rock-salt AmSb: calculated and measured properties

Volume. Calculations give 31.87 Å³/atom with r2SCAN+rVV10. In the lab it is 30.37 Å³/atom (diffraction).